Ru2Si3 (space group Pbcn), interstitial H | r2SCAN, against HSE06's band edges | defect formation energy of interstitial hydrogen in the +1 charge state for EF at the top of the valence band 0.64 eV
Zn2(BO3)(OH) (space group P21, no. 4) | G0W0 from r2SCAN | calculated Eg^G₀W₀ 6.21 eV [measured: band gap 5.33 eV (powder, 295 K, diffuse reflectance)]
alpha-Zn2V2O7 (space group C2/c) | HSE06 | calculated band gap 4.04 eV
NiTiTeO6 (space group P42nm, no. 102), ion: Cu, by: interstitial, directions: 1 | a learned potential (on structures that it relaxed and DFT didn't) | Em (Cu_i, lowest-barrier path, MLIP) 1.406 eV
powellite (CaMoO4), start: r²SCAN | GW (G0W0 from r2SCAN) | calculated band gap 5.72 eV [measured: band gap 4.76 eV (single crystal, optical absorption edge)]
Rh2PtSn4 (space group C2/m), (20-1) surface | r²SCAN | vacuum work function 4.28 eV
EuErTe2 (space group R-3m) | r2SCAN+rVV10 | volume 30.5 Å3/atom
Ni2PtSi4 (space group Pnma, no. 62) | r²SCAN | volume 13.8 Å3/atom
YInS3 (space group P21/m) | r²SCAN | formation enthalpy -1.54 eV per atom
Cs2SrF4 (space group I4/mmm, no. 139) | r²SCAN | total magnetic moment per atom 0.00 μB/atom
Ca3Ni14Si (space group Cmmm, no. 65) | r²SCAN (remark: the magnetic order is undecided) | highest magnetic moment on any atom 0.59 Bohr magnetons | Js 0.24 T | magnitude of the spin polarisation P at the Fermi energy 58 % | E(lowest non-FM order) − E(FM) 3 meV per magnetic atom
Y16Hf4N20Cl (space group P1, no. 1), non-spin-polarized | r²SCAN | volume 14.1 Å3/atom
Ba2Ti13O22 (space group Cc, no. 9) | r2SCAN+U | total magnetic moment per atom 0.00 μB/atom
Rb2PtAs2 (space group Cmcm, no. 63), hydrogen interstitial defect (H_i) | the study of a defect (r2SCAN, against HSE06's band edges) | mid-gap defect formation energy in the most favourable chemical-potential limit 1.09 eV
ScGeO (space group P4/nmm, no. 129) | r2SCAN+rVV10 | formation enthalpy -2.30 eV per atom
Sr2Sb (space group I4/mmm, no. 139) | r2SCAN+rVV10 | formation enthalpy -1.05 eV per atom